LuDy2Fe4Ge4 (space group Immm) by GGA-PBE → volume per atom 17.1 Å³/atom
CsFe2SiAs (space group I4mm), ferromagnetic by SCAN → average DOS within approximately ±0.4 eV of the Fermi level 0.478 states/eV per atom, spin polarisation of the electronic states near the Fermi level -45.13 %, largest local spin magnetic moment μ_spin 1.741 μ_B
K5CuSe3 (space group P-62m), under biaxial strain of -1.5% in the (0001) plane by GGA-PBEsol → strain perpendicular to the (0001) plane 0.097 %
CoNi2Al3 (space group P4/mmm) by WC → magnetic moment 0.05 μ_B/atom
CdZnSeTe (space group P3m1), -4.5% uniaxial strain along [1-100], other dimensions held by GGA-PBE → ⟨dNN⟩ 2.543 Å, shortest Se–X distance (X in the first shell) 2.459 Å, d_max from Se to its first coordination shell 2.647 Å
Pb3C2Ge (space group P3m1) by GGA-PBEsol → calculated density 9.085 g/cc, ⟨dNN⟩ 2.421 Å, a-axis lattice constant 3.689 Å, unit cell dimension c 22.28 Å, first-shell ⟨d⟩ at the Pb site 2.428 Å
Si3As4 (space group P-43m) by PET-OMat-S (machine-learned potential) → Hill-averaged shear modulus GH 40.06 GPa, Young's modulus E in the Hill approximation 96.78 GPa, stiffness matrix element C11 90.23 GPa, stiffness matrix element C12 37.73 GPa, stiffness matrix element C44 53.19 GPa, polycrystalline Poisson's ratio ν (Hill average) 0.208
ordered LiTa0.5Nb0.5O3 (space group R-3), under biaxial strain of -2% in the (0001) plane by GGA-PBEsol → a-axis lattice constant 5.058 Å, unit cell dimension c 13.93 Å, calculated density 6.194 g/cc, ⟨dNN⟩ 1.946 Å, shortest Ta–X distance (X in the first shell) 1.978 Å, d_max from Ta to its first coordination shell 1.978 Å
In4AlBN6 (space group P3m1), pressure: 12 GPa by HSE06@PBE → computed lowest direct bandgap 1.200 eV
BaSr2Ti3O9 (space group Cmmm) by MACE-MPA-0 (machine-learned potential) (remark: without LO-TO splitting) → highest phonon wavenumber at q = 0 (without LO–TO splitting) 763 1/cm
rutile-type zinc difluoride, under biaxial strain of +0.8% in the (001) plane by GGA-PBE (remark: without LO-TO splitting) → highest phonon wavenumber at q = 0 (without LO–TO splitting) 475 1/cm [measured: unstrained ZnF2 (rutile, P42/mnm): highest zone-centre phonon = 522 cm⁻¹ (B2g Raman)]
cubic SrTiO3 (space group Pm-3m) by r²SCAN → computed electronic band gap 2.26 eV [measured: band gap = 3.2 eV (cubic perovskite)]
ordered MoS0.75Se0.5Te0.75 (space group Pm) by DFT-LDA → effective mass of electrons 0.54 mₑ
In2GeSiO7 (space group Cm) by MACE-MPA-0 (machine-learned potential) → formation enthalpy -2.10 eV/atom
Ag2In3 (space group C2/m) by GGA-PBEsol → lowest zone-centre optic mode frequency (negative when imaginary) 33.89 1/cm
Ta2WMoAl12 (space group Pmmm), +1.5% shear strain between [001] and [010] by DFT-LDA (remark: doubtful) → average DOS within approximately ±0.4 eV of the Fermi level 0.375 states/eV per atom
zinc-blende ZnS (space group F-43m), +2.4% biaxial strain in the (001) plane, other dimensions held by GGA-PBE → ⟨dNN⟩ 2.396 Å, shortest Zn–X distance (X in the first shell) 2.396 Å, d_max from Zn to its first coordination shell 2.396 Å
BiSbTe3, isolated sheet by PBEsol+D3(BJ) → E_vac − E_VBM 4.97 eV
ordered Hg0.5Zn0.5S0.375Te0.625 (space group P3m1) by PET-MAD-S 1.6+D3(BJ) (machine-learned potential) → lowest zone-centre optic mode frequency (negative when imaginary) 14.39 1/cm
cadmium(II) chloride (CdCl2) (space group R-3m), uniaxially strained by -1% along [11-20] by HSE06@PBE → computed electronic band gap 4.74 eV [measured: unstrained CdCl2 (R-3m): band gap = 6.4 eV (single crystal, near-normal-incidence reflectance)]
HfTaAl3C4 (space group P-6m2), ε = +1.6% along [1-100], all other strain components zero by GGA-PBEsol → ⟨dNN⟩ 2.077 Å, shortest Ta–X distance (X in the first shell) 2.232 Å, d_max from Ta to its first coordination shell 2.441 Å
InGaO3 (space group R32), under biaxial strain of +3% in the (10-10) plane by HSE06@PBE → computed electronic band gap 2.85 eV [measured: unstrained InGaO3 (β-Ga2O3 type, C2/m): band gap = 3.3 eV (approximate)]
PtNi3GeSi3 (space group Pm) by PW91 (remark: doubtful: it includes the strain energy of another functional's geometry) → formation enthalpy -0.45 eV/atom
sodium orthoplumbate (Na4PbO4) (space group P-1), in the Na4SnO4 lattice by GGA-PBEsol (remark: doubtful) → directionally averaged hole effective mass (harmonic mean) 1.408 mₑ
A7 elemental antimony by PBE+D3 (remark: doubtful) → average DOS within approximately ±0.2 eV of the Fermi level 0.060 states/eV per atom, relative total energy (Pm-3m phase taken as zero) -63.59 meV/atom
RuCoNiSi6 (space group P3m1), under biaxial strain of +1.5% in the (0001) plane by PET-OMat-S (machine-learned potential) → volume per atom 14.0 Å³/atom
ordered MnGa0.6Al0.4 (space group C2/m), AFM, alternating (010) planes by GGA-PBEsol → magnetic moment 0.00 μ_B/atom
smithsonite (zinc(II) carbonate) (space group R-3c), under biaxial strain of +1.5% in the (10-10) plane by GGA-PBEsol → directionally averaged hole effective mass (harmonic mean) 1.579 mₑ, E_strain 1.975 meV/atom, mean in-plane stress σ∥ (positive = tensile) 2.821 GPa
calcium digermanide (CaGe2) (space group P-3m1) by revTPSS → relative total energy (R-3m phase taken as zero) 10.80 meV/atom
ordered Sn0.25Si0.75O2 (space group Cmmm), under biaxial strain of +1% in the (001) plane by GGA-PBE → volume per atom 9.2 Å³/atom
ZrTi3O8 (space group Cmmm), +3% shear strain between [100] and [010] by SevenNet-l3i5 (machine-learned potential) (remark: without LO-TO splitting) → highest phonon wavenumber at q = 0 (without LO–TO splitting) 755 1/cm
GeBi2Te4, isolated sheet by GGA-PBEsol → E_vac − E_VBM 5.15 eV